Calculated properties

Formula & Symmetry & System & Method & Remark & Result & experimental value \\
\hline
TiNbN2 & P-6m2 & - & SevenNet-0 (machine-learned potential) & - & cell volume per atom 10.5 Å³/atom & - \\
hafnium zirconium titanium nitride HfZr₂TiN₄ & R3m & neutral point defect V_{Zr} (site 2 of 2), 32-atom cell, chemical potentials of the pure elements & PET-MAD-S 1.6 (machine-learned potential) & - & energy of formation 2.24 eV & - \\
MoSi2-type FeAl2 & I4/mmm & Zn substituting for Al, 1 in 18 & GGA-PBEsol & - & a-axis lattice constant 2.964 Å; unit-cell parameter c 8.511 Å; average bond length at the dopant site (14 nearest neighbors) 2.716 Å; relative variation of the volume per atom -0.022 % & - \\
potassium sulfide K₂S₃ & Cmc2₁ & (100) surface, slab thickness = 11.0 Å & GGA-PBE & - & γ_surf 0.23 J/m2 & - \\
magnesium indium aluminum oxide MgInAlO₄ & R3m & (11-20) surface, slab thickness = 8.2 Å & GGA-PBE & - & valence band maximum below the vacuum level 5.61 eV & - \\
Pb3Hf3N8 & Imm2 & S substituting for N (site 4 of 4), 1 in 16 & r²SCAN & doubtful: it includes the strain energy of another functional's geometry & substitution energy E_sub -0.73 eV & - \\
scandium indium gallium nitride Sc₃InGa₄N₈ & P1 & - & PET-MAD-S 1.6 (machine-learned potential) & - & heat of formation -1.01 eV/atom & - \\
Co₃Cu₂ intermetallic & Immm & (001) surface, slab thickness = 18.2 Å & SevenNet-l3i5 (machine-learned potential) & - & γ_surf 2.95 J/m2 & - \\
ε-GaSe & - & neutral point defect V_{Ga} (site 2 of 2), -0.75% biaxial (0001) strain, 32-atom supercell, Se-rich conditions & PBE+D3 & doubtful: it includes the strain energy of another functional's geometry & energy of formation 1.30 eV & - \\
MgMo4Al & C2/m & neutral Mo-on-Mg antisite, 36-atom cell & r2SCAN+rVV10 & - & density of electronic states g(E) within roughly 0.4 eV on either side of the Fermi level 0.687 states/eV per atom & - \\
antiperovskite OSnSr₃ & Pm-3m & point defect P_{Sn}, 1 in every 7 substituted & DFT-LDA & doubtful: it includes the strain energy of another functional's geometry & substitution energy E_sub 0.35 eV & - \\
titanium aluminum nitride Ti₃AlN₄ & P3m1 & neutral point defect Liᵢ, 32-atom cell, chemical potentials of the pure elements & r²SCAN & - & energy of formation 1.31 eV & - \\
(100)-oriented AlAs₂In₂N surface & Imm2 & slab thickness = 3.8 Å & GGA-PBE & - & valence band maximum below the vacuum level 4.91 eV & - \\
MgSSeZn & P3m1 & - & HSE06@PBE & - & calculated largest energy gap near the Fermi level 2.899 eV; calculated highest occupied to lowest unoccupied eigenvalue gap 2.899 eV & - \\
B11 TiAg & P4/nmm & - & GGA-PBE & - & a-axis lattice constant 2.914 Å; unit-cell parameter c 8.220 Å; ρ 7.407 g cm⁻³; avg. NN distance rNN 2.854 Å; smallest interatomic separation 2.793 Å & a = 4.11 Å (tP4) \\
Bi4Sb2Te9 & C2/m & sheet, 1 layer & r2SCAN+D3(BJ) & - & avg. NN distance rNN 3.050 Å; vertical distance between the top and bottom atoms 7.570 Å; a-axis lattice constant 4.340 Å; cell parameter along the b axis 22.55 Å & - \\
(001)-oriented Au surface & Fm-3m & slab thickness = 8.3 Å & r²SCAN & - & avg. NN distance rNN 2.906 Å; slab thickness between the outermost nuclei 6.140 Å; smallest interatomic separation 2.906 Å & - \\
(111)-oriented cubic H₂Lu surface & - & slab thickness = 8.7 Å & GGA-PBE & - & electron work function 3.03 eV & - \\
yttrium indium aluminum nitride YInAlN₃ & P3m1 & - & GGA-PBE & - & a-axis lattice constant 3.263 Å; unit-cell parameter c 7.866 Å & - \\
niobium tungsten selenide NbWSe₄ & Cm & isolated sheet, 1-layer-thick film & DFT-LDA & doubtful: it includes the strain energy of another functional's geometry & heat of formation -0.68 eV/atom & - \\
NbMo intermetallic & P2/m & (100) surface, slab thickness = 9.3 Å & GGA-PBE & doubtful: it includes the strain energy of another functional's geometry & γ_surf 2.74 J/m2 & - \\
(11-20)-oriented Cd₂Se₂SnTe surface & P-3m1 & slab thickness = 8.3 Å & PBE+D3 & - & EA 4.36 eV & - \\
Ag2Na2Cl3Br & Pmm2 & neutral Na-on-Ag antisite (next to 6 Cl), under +2.4% of biaxial strain in the (001) plane (on the ordered crystal's own axes), 32-atom cell & HSE06@PBE & - & calculated largest energy gap near the Fermi level 3.716 eV; calculated highest occupied to lowest unoccupied eigenvalue gap 3.716 eV & - \\
gallium aluminum nitride GaAl₅N₆ & Cm & neutral point defect V_{Al} (site 2 of 5), calculated in a cell of 36 atoms & GGA-PBE & - & calculated largest energy gap near the Fermi level 2.590 eV; calculated highest occupied to lowest unoccupied eigenvalue gap 0.215 eV & - \\
TaCd₃ intermetallic & P4/mmm & point defect W_{Ta}, (001)-oriented, in-plane biaxial strain of +0.5%, 1 of 8 sites doped & GGA-PBEsol & - & substitution energy E_sub 1.09 eV & - \\
scandium aluminum oxide ScAlO₃ & C2/m & - & SevenNet-0 (machine-learned potential) & - & cell volume per atom 11.6 Å³/atom & ScAlO3 (Pnma): volume = 9.30 Å³/atom (283 K, diffraction) \\
manganese titanium oxide MnTiO₃ & R3c & point defect Mg_{Mn}, 1 in every 8 substituted & GGA-PBEsol & - & a-axis lattice constant 5.102 Å; unit-cell parameter c 13.80 Å; average bond length at the dopant site (6 nearest neighbors) 2.097 Å; relative variation of the volume per atom -0.191 % & - \\
indium gallium arsenide In₂GaAs₃ & I-4m2 & - & GGA-PBEsol & - & a-axis lattice constant 4.204 Å; unit-cell parameter c 17.88 Å; ρ 5.508 g cm⁻³; avg. NN distance rNN 2.555 Å; smallest interatomic separation 2.494 Å & - \\
CaAg & Cmcm & - & GGA-PBEsol & - & heat of formation -0.31 eV/atom & formation enthalpy = -56 kJ/mol (by solution calorimetry) \\
lead cadmium zinc selenide PbCd₂Zn₃Se₆ & Cm & - & GGA-PBE & - & hole effective mass (harmonic mean over directions) 1.281 m_0 & - \\
titanium tantalum carbide TiTaC₂ & R-3m & (11-20) surface, slab thickness = 6.2 Å & GGA-PBEsol & - & density of electronic states g(E) within roughly 0.2 eV on either side of the Fermi level 0.596 states/eV per atom & - \\
RuTi intermetallic & - & (110)-oriented slab, ca. 9 Å thick & GGA-PBEsol & - & density of electronic states g(E) within roughly 0.2 eV on either side of the Fermi level 0.727 states/eV per atom & - \\